Formula & Space group & Method & Calculated E_gap [eV] & experiment \\
\hline
TiZrBa2O6 & P4mm, no. 99 & hybrid DFT (HSE06) & 3.98 & TiZrBa2O6 (alloy, Pm-3m): band gap 3.3 eV (diffuse reflectance) \\
Cr2Sr7H2O9 & Immm, no. 71 & r2SCAN+U+rVV10 & 1.27 & - \\
AlMoB MAB phase & Cmcm, no. 63 & DFT-PBE & 0.00 & band gap 0 eV (metallic, no gap) \\
K3P & P-3c1 & GW (G0W0 from r2SCAN) & 1.02 & - \\